Calculated properties

At the r²SCAN, quasi-harmonic to first order level, ordered ScSe$_{0.75}$S$_{0.25}$ (Cmmm, orthorhombic) shows a mean linear thermal expansion at 300 K by r2SCAN of 12.3 10⁻⁶/K, a mean linear thermal expansion from 300 to 1000 K by r2SCAN of 13.2 10⁻⁶/K, a mean Grüneisen parameter at 300 K by r2SCAN of 1.66 and a thermal pressure coefficient at 300 K by r2SCAN of 3.27 MPa/K.
At the r2SCAN level, ScCoAl (Amm2, orthorhombic) shows a volume of 15.6 Å³/atom.
According to r2SCAN, La$_4$Cu$_3$Sb$_8$ (I$\bar{4}$2m, tetragonal) has a mean ε2 of the transitions between bands from 800 to 2500 nm of 14.6, a mean absorption of a small sphere in water from 700 to 1350 nm of 8.1 μm² per μm³ and a mean absorption of a small sphere in water from 400 to 700 nm of 14.4 μm² per μm³.
According to r2SCAN, LaCo5Ge3 (Pnma) has a formation energy of -0.21 eV/atom.
At the G0W0 with spin-orbit coupling level, monoclinic InVO4 (C2/m) shows a computed band gap of 5.42 eV.
At the AMSET without the carriers' screening of phonons (r²SCAN's bands fitted to HSE06's, with spin-orbit coupling) level, BiInS$_3$ (Pnma, orthorhombic) (temperature: 600, bands: hse06, carriers: electrons, doping: 19) shows a mobility of electrons at 600 K by AMSET of 11 cm²/(V s), a mobility of electrons at 600 K by AMSET along the second-best axis of 8 cm²/(V s), a share of polar phonons in the pure crystal's scattering of electrons at 600 K of 98 %, a rate at which polar phonons scatter electrons in the pure crystal at 600 K of 263.0 per ps, a mobility with 10¹⁹ electrons per cm³ at 600 K by AMSET of 10 cm²/(V s) and a conductivity with 10¹⁹ electrons per cm³ at 600 K by AMSET of 16 S/cm.
According to HSE06 with independent particles, Cd$_4$BeTe$_5$ (I$\bar{4}$, tetragonal) (wavelength: 867) has an absorption coefficient at 867 nm on HSE06's bands of 0 per μm and an electronic permittivity by independent particles on HSE06's bands of 6.81.
According to r²SCAN+rVV10, RuB2 (Pnma) has a volume of 8.7 Å³/atom. As measured, RuB2 (Pmmn) has a volume of 8.97 Å³/atom (diffraction).